[LDA] cubic Nb [Im3̄m]: cell volume per atom = 17.2 Å3/atom [experiment: volume = 18.56 Å³/atom (diffraction)]